MgRuCo2C (space group P4/mmm) (-3% biaxial strain in the (001) plane) was studied in GGA-PBEsol, where its magnetic moment equals 0.00 μB/atom. ZnSeO$_4$ (space group I4$_1$/a, no. 88) was studied in r²SCAN, where its electron band mass equals 0.37 m₀. Within MACE-MPA-0 (machine-learned potential), Ga$_2$ZnCoSr (space group P4/mmm, no. 123) (remark: without LO-TO splitting) is found to have a highest-frequency Γ mode without LO–TO splitting of 316 cm^-1. Ni$_2$Cu$_2$LiLa (space group P$\bar{3}$m1, no. 164) ((10$\bar{1}$0) biaxial strain, ε = -1%) was studied in r²SCAN, where its volume per atom equals 15.6 A^3/atom. Within PET-OMat-S (machine-learned potential), Co7AuIn4 (space group P-6m2) is found to have a volume per atom of 15.1 A^3/atom. BiAs$_2$InSe$_2$Te$_4$ (space group Pm, no. 6) ((001) biaxial strain, ε = -1.5%) was studied in HSE, where its calculated minimum vertical band gap equals 0.495 eV. Within r²SCAN, Mn3Co2Ni7 (space group Pmmm) (at 4 GPa) is found to have a calculated E$_{gap}$ of 0.00 eV. Al$_5$Sb$_3$Se$_3$ (space group Pmm2, no. 25) ([010] axis strained uniaxially by +0.8%) was studied in HSE, where its calculated E$_{gap}$ equals 1.45 eV. Within PBEsol+SOC, CaAg$_2$SiSSe$_3$ (space group Cm, no. 8) is found to have a calculated minimum vertical band gap of 1.387 eV. InAl$_5$P$_2$Bi$_4$ (space group Cm, no. 8) was studied in PET-MAD-S 1.6 (machine-learned potential), where its volume per atom equals 28.8 A^3/atom. When TaTe2 (C2/m) is measured, a = 14.76, b = 3.63, c = 9.32 Å (X-ray diffraction at room temperature, on the paper's own axes). When TaTe2 (monoclinic, C2/m) at ambient pressure is measured, the density is 9.4 g/cm³ (298 K). monoclinic TaTe$_2$ (space group C2/m, no. 12) (at a pressure of 1.5 GPa) was studied in r2SCAN+D3(BJ), where its unit-cell edge length a equals 14.55 Å, its length of lattice vector b equals 3.636 Å, its cell length c equals 9.296 Å, its crystal density equals 9.427 g/cm^3, its nearest-neighbor distance averaged over all atoms equals 2.728 Å and its distance from tantalum to the closest atom in its first coordination shell equals 2.657 Å. Within HSE, Ge$_7$Si (space group P$\bar{4}$3m, no. 215) is found to have a calculated E$_{gap}$ of 0.86 eV.